{"compound": "CdAl4As4S", "space_group": "Cm", "method": "r2SCAN+rVV10", "bulk modulus [GPa]": 74}
{"compound": "KTlSiSe3", "space_group": "C2/m", "method": "DFT (r2SCAN)", "E_form [eV per atom]": -0.9}
{"compound": "Ba2Ta2O7", "space_group": "Fd-3m", "method": "DFT (r2SCAN)", "modulus of rigidity (G) [GPa]": 94, "elastic modulus (E) [GPa]": 238}
{"compound": "CrO2", "space_group": "Pnma", "method": "r2SCAN+U", "net magnetic moment μ [Bohr magnetons per atom]": 0.7, "measured": "CrO2 (P42/mnm): saturation moment per atom 0.67 μB (approximate)"}
{"compound": "Ti3C2N(103) surface", "space_group": "Immm", "method": "DFT (r2SCAN)", "work function Φ [eV]": 3.7}
{"compound": "Ba2Bi2O5", "space_group": "P2_1/c", "method": "the RPA on a reaction (on r2SCAN's orbitals)", "mean discharge potential against lithium with a lower cut-off of 1.5 V from the random-phase approximation (RPA) [V]": 1.77}
{"compound": "NaBiO2", "space_group": "C2/c", "method": "hybrid DFT (HSE06)", "calculated band gap [eV]": 2.0}
{"compound": "Na2GeS3", "space_group": "P21/c", "method": "r2SCAN+rVV10", "modulus of rigidity (G) [GPa]": 13, "elastic modulus (E) [GPa]": 33}
{"compound": "LiHf2H6", "space_group": "I4/mmm", "method": "DFT (r2SCAN)", "E_form [eV per atom]": -0.5}
{"compound": "LiSi2N3", "space_group": "Cmc2_1", "method": "hybrid DFT (HSE06)", "calculated band gap [eV]": 6.5, "measured": "optical gap 6.4 eV (the energy of exciton creation, at an unstated temperature, by diffuse reflectance)"}
{"compound": "Zn2(BO3)(OH)", "space_group": "P2_1", "method": "r2SCAN+rVV10", "modulus of rigidity (G) [GPa]": 22, "elastic modulus (E) [GPa]": 55}
{"compound": "Ti2GeN", "space_group": "P6_3/mmc", "method": "DFT (r2SCAN)", "volume per atom [A^3/atom]": 13}
{"compound": "Ba3ScB9O18", "space_group": "P6_3/m", "method": "diffusion Monte Carlo on cohesion (with LDA's fixed nodes, against r2SCAN)", "ΔE_coh (DMC − DFT) [eV per atom]": -0.05}
{"compound": "GdFeO3-type YVO3", "method": "r2SCAN+U", "bulk modulus [GPa]": 198}
{"compound": "Fe3Ni4Al", "space_group": "I4/mmm", "method": "DFT (r2SCAN)", "r2SCAN saturation magnetization μ_0M_s [T]": 1.41, "magnetic anisotropy field μ₀H_K calculated self-consistently with r²SCAN [T]": -1.33, "theoretical limit of the maximum energy product (self-consistent r2SCAN) [kJ/m³]": 0, "hardness parameter κ from self-consistent r2SCAN calculations": 0.00}
{"compound": "Th3AlC3", "space_group": "P4/mmm", "method": "DFT (r2SCAN)", "E_form [eV per atom]": -0.4}